Simulation summary

Calculations on Pd7InSb2P2 in I4/mmm with r2SCAN yield a mean atomic volume of 18.6 A^3/atom. With r2SCAN, we obtain for RuSbTi in Pnma a mean atomic volume of 17.7 A^3/atom. With r2SCAN, we obtain for CGe2ScY3 in Immm a mean atomic volume of 22.3 A^3/atom. Calculations on Cs3I9Mn2Na in P-3m1 with r²SCAN+U+rVV10 yield a mean atomic volume of 39.9 A^3/atom. With r2SCAN, we obtain for Br2F12Pb7 in P-6 a mean atomic volume of 17.7 A^3/atom. Experimentally, Br2F12Pb7 (P-6) has a volume of 17.79 Å³/atom (293 K, diffraction). Calculations on Y11Rh4In9 in Cmmm with r2SCAN yield a mean atomic volume of 24.3 A^3/atom. With r²SCAN+rVV10, we obtain for C32H30N10O4S2 in P-1 a mean atomic volume of 9.6 A^3/atom. With r2SCAN, we obtain for Ru6Si5Ti in Cmmm a mean atomic volume of 12.6 A^3/atom. Calculations on CsRbY2S4 in P-6m2 with r²SCAN+rVV10 yield a mean atomic volume of 27.8 A^3/atom. Calculations on Ti2NbZnC in P4/mmm with r2SCAN yield a mean atomic volume of 14.7 A^3/atom. Calculations on AsCaGeRu2 in I4mm with r2SCAN yield a mean atomic volume of 18.0 A^3/atom. With r2SCAN, we obtain for Ca3EuI2N2 in P3m1 a mean atomic volume of 23.3 A^3/atom. Calculations on HgO2 in C2/m with r²SCAN+rVV10 yield a mean atomic volume of 14.2 A^3/atom. In experiments on HgO2 (Pbca), the volume is 14.62 Å³/atom (diffraction). Calculations on Ge3Sc10Te3 in P-62m with r2SCAN yield a mean atomic volume of 21.3 A^3/atom. Calculations on BaEu2O10Si3 in P21/m with r2SCAN yield a mean atomic volume of 14.0 A^3/atom. With r2SCAN, we obtain for Ag5Al7Ca in Imm2 a mean atomic volume of 17.7 A^3/atom. With r2SCAN, we obtain for AsSSc3 in Pnma a mean atomic volume of 19.2 A^3/atom. Calculations on Cl5CuPuRb in C2/c with r²SCAN+U yield a mean atomic volume of 31.0 A^3/atom. With r2SCAN, we obtain for Cr4Se8Sn in R-3m a mean atomic volume of 23.1 A^3/atom. With r2SCAN, we obtain for Ba3IrLiO9Ru in P63mc a mean atomic volume of 13.8 A^3/atom. Calculations on BaPd5Ga3 in Cmcm with r2SCAN yield a mean atomic volume of 18.9 A^3/atom. Calculations on B6Fe2Pa in Immm with r2SCAN yield a mean atomic volume of 8.9 A^3/atom. With r2SCAN, we obtain for F6InNaPb in P42nm a mean atomic volume of 16.4 A^3/atom. Calculations on NiOSZn in P63mc with r2SCAN yield a mean atomic volume of 13.7 A^3/atom.